Calculations on LiSr4B3N6 (Im-3m, #229) (on the lattice of LiCa4B3N6) with hybrid DFT (HSE06) yield a calculated smallest direct gap of 4.527 eV.
With DSH, we obtain for NiAs-type MgTe (+4.5% shear strain between [1-100] and [11-20]) a calculated band gap of 1.68 eV. Experiment gives unstrained MgTe (F-43m) a band gap of 3.6 eV.
With hybrid DFT (HSE06), we obtain for BaZrSb2O8 (P-3m1) a lowest optical phonon at the zone centre (negative if imaginary) of -67.76 cm⁻¹.
Calculations on AgAlB4 (Immm, #71) with DFT (r2SCAN) yield a formation energy of 0.32 eV/atom.
With DFT (LDA), we obtain for BaRuP (P4/nmm) a calculated band gap of 0.00 eV.
Calculations on Ti2AgNiAl2 (P-6m2, #187) with SevenNet-l3i5 (machine-learned potential) yield a shear modulus (Hill average) of 40.73 GPa, a Young's modulus (Hill average) of 109.7 GPa, an elastic constant C11 of 206.7 GPa, an elastic constant C12 of 133.7 GPa, an elastic constant C13 of 81.35 GPa and an elastic constant C33 of 130.1 GPa.
With hybrid DFT (HSE06), we obtain for YMoO3 (Pnma, #62) (-1.2% uniaxial strain along [001]) (remark: not the ground state) a lattice constant a of 5.795 Å, a lattice constant b of 7.865 Å, a lattice constant c of 5.331 Å, a density of 6.366 g/cm³, a mean distance to the nearest neighbour of 2.125 Å and a shortest distance from Y to its first shell of neighbours of 2.222 Å.
Calculations on ZrSi2C3 (Imm2) with SevenNet-0 (machine-learned potential) yield a shear modulus (Hill average) of 68.45 GPa, a Young's modulus (Hill average) of 183.5 GPa, a Poisson's ratio (Hill average) of 0.340, a longitudinal speed of sound in a polycrystal of 8.233 km/s, a transverse speed of sound in a polycrystal of 4.051 km/s and an elastic Debye temperature of 588.7 K.